Q: What does HSE06 give for Al4 As4 In1 Sb1 [R3m]?
A: The computed direct gap Eg,dir is 1.337 eV.

Task: estimate the GGA-PBEsol result for Al4 Fe1 Ti3 [P4/mmm].
Answer: elastic modulus C33 166.3 GPa, elastic modulus C44 122.2 GPa, Poisson's ratio νH in the Hill approximation 0.250, polycrystalline longitudinal elastic wave velocity vl 7.376 km s⁻¹, transverse acoustic velocity vT in polycrystalline form 4.260 km s⁻¹ and θD^el 574.8 K

Q: What does r²SCAN give for La1 Na1 Nb1 O6 Sc1 [R3]?
A: The atomic volume is 13.5 Å³ per atom.

When Sr2MnWO6 (P21/c) is measured, the ordered moment is 4.54 μB (for Mn, 2.4 K, neutron powder diffraction).
Task: estimate the WC result for cubic double perovskite Sr2MnWO6.
Answer: maximum local spin moment 4.333 μ_B

Q: What does SevenNet-l3i5 (machine-learned potential) give for NiCuAl [Amm2]?
A: The softest optical mode frequency at q = 0 (negative if unstable) is 70.68 cm⁻¹.

Task: estimate the MS0 result for Hf1 Rh2 Zn1 [Fm-3m] (on the lattice of HfAu2Zn).
Answer: computed E_gap 0.00 eV

Task: estimate the HSEsol result for Ir1 Rh2 Ta3 Zr6 [Cmmm].
Answer: density of states N(E) averaged over approximately EF ± 0.4 eV 0.636 states/eV per atom and highest Γ-point phonon frequency of the simulation cell 222.0 cm⁻¹

Task: estimate the GGA-PBEsol result for Fe1 Pt1 Rh1 V1 [Pmmm] (remark: doubtful).
Answer: bulk modulus 240 GPa

Q: What does HSE06 give for Ag1 Mn2 Te4 Tl1 [I-42m]?
A: The computed E_gap is 1.39 eV.

Q: What does HSE06 give for Al3 Cd2 La6 Zn1 [Cmmm]?
A: The bulk modulus is 48 GPa.

Task: estimate the SCAN result for post-perovskite magnesium metagermanate (+2% biaxial strain in the (010) plane).
Answer: E_strain 9.989 meV per atom and ⟨σ∥⟩ (tension positive) 9.053 GPa

Q: What does HSE06 give for Cr1 N2 Ti1 [P4/mmm]?
A: The magnetization M is 0.60 μB/atom.

Q: What does LDA give for ZrSi2-type hafnium disilicide?
A: The density of states N(E) averaged over approximately EF ± 0.2 eV is 0.218 states/eV per atom.

Task: estimate the PET-OMAD-S (machine-learned potential) result for As1 Au1 Ba2 [Fm-3m] (remark: without LO-TO splitting).
Answer: maximum zone-center phonon frequency (no LO-TO splitting) 104 cm⁻¹

Q: What does HISS give for MgCu2SiSeTe3 [Cm] (+2.25% biaxial strain in the (001) plane, other dimensions held)?
A: The computed E_gap is 1.97 eV.

Q: What does BLYP give for IrCu2Ga [P4/mmm]?
A: The formation energy from the elements is -0.14 eV atom⁻¹.